Calculated properties

We ran DFT (r2SCAN) on NaRh2NbO6 in R-3 (no spin) and found that its average volume per atom is 12 Å³ per atom.
We ran DFT (r2SCAN) on GeSi2O2 in P2221 (no spin) and found that its average volume per atom is 17 Å³ per atom.
We ran r2SCAN+rVV10 on Cs12GaGe4NbS18 in Cm and found that its average volume per atom is 34 Å³ per atom.
When GeB2Se5 in I41/a, No. 88 is calculated with r2SCAN+rVV10, the average volume per atom is 27 Å³ per atom.
When Hg2GeBi4 in R-3m, No. 166 is calculated with r2SCAN+rVV10, the average volume per atom is 31 Å³ per atom.
When Al2Ge2O7 in P1, No. 1 is calculated with DFT-PBEsol, the average volume per atom is 10 Å³ per atom. In experiments on Al2Ge2O7 (C2/c), the volume is 11.39 Å³/atom (diffraction).
When Ti3MoN5 in P-1 is calculated with DFT (r2SCAN), the average volume per atom is 10 Å³ per atom.
When La7B (lanthanum boride) in C2/m, No. 12 is calculated with DFT (r2SCAN), the average volume per atom is 34 Å³ per atom.
When Hf2MoC3 (hafnium molybdenum carbide) in P-3m1, No. 164 is calculated with DFT (r2SCAN), the average volume per atom is 12 Å³ per atom.
When Li2Y2Ge2Mo9O24 in R-3m, No. 166 is calculated with r2SCAN+rVV10, the average volume per atom is 12 Å³ per atom.
We ran DFT (r2SCAN) on Sr5PtC2S2 in P3m1 and found that its average volume per atom is 29 Å³ per atom.
When PdB3 (palladium boride) in P-3m1, No. 164 is calculated with DFT (r2SCAN), the average volume per atom is 9 Å³ per atom.
When BeAl2Sn2N4 in P21 is calculated with r2SCAN+rVV10, the average volume per atom is 13 Å³ per atom.
When ThTe2I2 in C2/m is calculated with r2SCAN+rVV10, the average volume per atom is 40 Å³ per atom. When it is measured, the volume is 39.44 Å³/atom (diffraction).
When Bi2Sb2TeSe5 in P21/m, No. 11 is calculated with r2SCAN+rVV10, the average volume per atom is 29 Å³ per atom.
When MnSb2O6 in P-31m is calculated with DFT (r2SCAN), the average volume per atom is 12 Å³ per atom. Experiment gives it a volume of 12.16 Å³/atom (298 K, diffraction).